Ti₃GeC₂ (P6₃/mmc) by PBEsol => shear modulus 141 GPa, tensile modulus 338 GPa [lab value: shear modulus 142 GPa, Young's modulus 321 GPa (300 K, resonant ultrasound spectroscopy)]
Zn2GeO4 (P4122), (110) surface by r²SCAN => γ_surf 1.2 J/m^2